Computed values

| crystal | space group | system | theory | remark | result | measured |
|---|---|---|---|---|---|---|
| CuNiRu4 | P3m1 | - | PET-OMat-S (machine-learned potential) | - | shear modulus (VRH average) 116.7 GPa; Young's modulus E in the Hill approximation 301.0 GPa; stiffness matrix element C11 434.0 GPa; stiffness matrix element C12 157.2 GPa; stiffness matrix element C13 142.1 GPa; stiffness matrix element C33 399.4 GPa | - |
| AgAuLa | I4mm | - | GGA-PBEsol | - | cell volume per atom 22.9 Å³ per atom | - |
| Co4Ge2Si2Zr3 | Immm | - | GGA-PBEsol | - | cell volume per atom 14.1 Å³ per atom | - |
| MgPb3Se3Te | Pm | - | PET-OMAD-S (machine-learned potential) | - | formation energy -0.62 eV per atom | - |
| GeIr8 | I4/mmm | - | LDA | - | electronic DOS in a window of about ±0.2 eV centered on the Fermi energy 1.188 states/eV per atom | - |
| FeRhTlZr | F-43m | - | MACE-MPA-0 (machine-learned potential) | - | frequency of the lowest Γ-point optical mode (negative values denote imaginary frequencies) 144.9 cm-1 | - |
| Au4CaP2 | Cmmm | - | PET-MAD-S 1.6 (machine-learned potential) | - | frequency of the lowest Γ-point optical mode (negative values denote imaginary frequencies) 43.01 cm-1 | - |
| CsMnO4Rb2 | I-42m | external pressure of 0.5 GPa | r²SCAN | - | cell volume per atom 21.2 Å³ per atom | - |
| RbPbBr3 | R-3c | - | LDA | doubtful: the result may have an error that comes from the set-up or the analysis | electron effective mass 0.33 m_e | - |
| Ga2I6Sn | R3 | - | rev-vdW-DF2 | - | formation energy -0.77 eV per atom | - |
| Ba2OSi2Y2 | I4/mmm | - | MACE-MPA-0+D3(BJ) (machine-learned potential) | - | shear modulus (VRH average) 35.84 GPa; Young's modulus E in the Hill approximation 89.22 GPa; stiffness matrix element C11 119.4 GPa; stiffness matrix element C12 44.14 GPa; stiffness matrix element C13 27.67 GPa; stiffness matrix element C33 93.40 GPa | - |
| Hf2N2O | C2/m | +2% biaxial strain parallel to (001) | r²SCAN | - | unit-cell parameter a 13.86 Å; unit-cell edge length b 3.304 Å; c lattice constant 8.033 Å; D_calc 11.06 g cm⁻³; mean nearest-neighbour (NN) spacing 2.119 Å; shortest Hf nearest-neighbour distance 2.055 Å | - |
| S6Se2TiW3 | R-3m | - | r²SCAN | - | formation energy -0.69 eV per atom | - |
| LiH3N3C3Se3Cl | R3m | external pressure of 8 GPa | B3LYP | - | theoretical Eg^dir 2.336 eV | - |
| Ba2MgO6Se | Fm-3m | - | LDA | - | cell volume per atom 12.2 Å³ per atom | - |
| Bi2ClHoO4 | P4/mmm | - | r²SCAN | - | cell volume per atom 16.7 Å³ per atom | volume 16.46 Å³/atom (diffraction) |
| BiGa2Sr2 | Cmmm | +3% biaxial strain parallel to (001) | r²SCAN | - | maximum distance from Bi to its first-shell neighbors 3.226 Å; εzz (z normal to the (001) plane) -3.109 % | - |
| Ga2NbV2 | P4/mbm | - | HSE | - | theoretical Eg 0.00 eV | - |
| BaSbAs2 | C2/m | +2.25% shear strain between [010] and [100] | HSE | - | theoretical Eg 0.00 eV | - |
| Ag3Ir6Ru | P3m1 | - | GGA-PBEsol | - | formation energy 0.15 eV per atom | - |
| Br2ClHTl4 | P2/m | using the Cs4HClBr2 cell parameters | r²SCAN | doubtful | electron effective mass 0.66 m_e | - |
| Mo4Ag3 | Fmmm | - | MACE-MPA-0 (machine-learned potential) | - | frequency of the lowest Γ-point optical mode (negative values denote imaginary frequencies) 29.05 cm-1 | - |
| GeS3Sr2 | C2/c | - | r²SCAN | - | cell volume per atom 25.8 Å³ per atom | - |
| AuCd2InS4 | I-42m | - | GGA-PBEsol | - | bulk elastic modulus 66 GPa | - |
| C4Cr4Mo2NbZr | I4mm | external pressure of 5 GPa | HSE | - | electronic DOS in a window of about ±0.4 eV centered on the Fermi energy 0.452 states/eV per atom | - |
| Hg2SeTe4Zn3 | R3m | - | HSE | - | theoretical Eg^dir 0.675 eV | - |
| CaMgO10Ti4 | Amm2 | uniaxial strain ∥ [001]: -0.5% | r²SCAN | doubtful | electron effective mass 1.35 m_e | - |
| La2N2Se2Ti | I4/mmm | - | HSE12 | - | theoretical Eg 1.24 eV | - |
| Ba3SrMn2O6 | C2 | - | MACE-MPA-0 (machine-learned potential) | - | cell volume per atom 17.7 Å³ per atom | - |
| La2N2Te2Ti | I4/mmm | - | PET-OMAD-S (machine-learned potential) | without LO-TO splitting | ω_max(Γ) 403 cm-1 | - |
| FN5Y6 | C2/m | -1% biaxial strain parallel to (001) | GGA-PBEsol | - | electronic DOS in a window of about ±0.4 eV centered on the Fermi energy 0.199 states/eV per atom; strain energy 3.046 meV/atom; average in-plane stress (tensile positive) -3.316 GPa | - |
| Se4Sr2V | I4/mmm | - | HSE | - | maximum site-projected spin moment 1.677 μB | - |